DFT results

compound & symmetry & case & method & remark & result & measured \\
\hline
rhombohedral Ni₂CoSO₆ & R3 & - & DFT (PBE) & doubtful & heat of formation -0.62 eV/atom & - \\
BaAg2As2 & I4/mmm & - & PET-OMAD-S (machine-learned potential) & - & mean atomic volume 22.7 A^3/atom & volume 23.02 Å³/atom (295 K, diffraction) \\
SiZrO4 & P-4m2 & - & DFT (PBEsol) & - & density 5.087 g cm⁻³; mean nearest-neighbor separation 1.882 Å; cell length a 3.317 Å; unit-cell edge length c 5.439 Å; mean Si-site bond distance (CN = 4) 1.817 Å & SiZrO4 (zircon, I41/amd): density 4.7 g/cm³ (mineral) \\
trigonal ordered GaSe₀.₇₅S₀.₂₅ & P3m1 & strained +3.6% in shear between [112̄0] and [0001] & HSE06@PBE & - & calculated minimum direct band gap 1.627 eV & - \\
hexagonal Ga₂Y & P6/mmm & - & r2SCAN meta-GGA & - & density of states N(E) averaged over approximately E_F ± 0.2 eV 0.354 states/eV per atom; mean Fermi speed 6.880 10⁵ m/s & - \\
triclinic TiSi₂GeO₈ & P1̄ & pressure: 8 GPa & r2SCAN meta-GGA & - & maximum first-shell bond length around silicon 1.820 Å; relative volume change -2.749 % & - \\
rhombohedral Cu₃InO₂ & R3̄m & (0001) plane strained biaxially by -1.6% & DFT (PBEsol) & - & ε_⊥ (normal to the (0001) plane) 1.830 % & - \\
D022 Ni₃V & I4/mmm & pressure: 1.5 GPa & DFT (PBEsol) & - & cell length a 3.473 Å; unit-cell edge length c 7.095 Å; density 8.812 g cm⁻³; mean nearest-neighbor separation 2.456 Å; shortest Ni–neighbor distance in the first coordination shell 2.456 Å; maximum first-shell bond length around nickel 2.482 Å & Ni3V (D022, I4/mmm) at ambient pressure: a = 3.542, c = 7.173 Å \\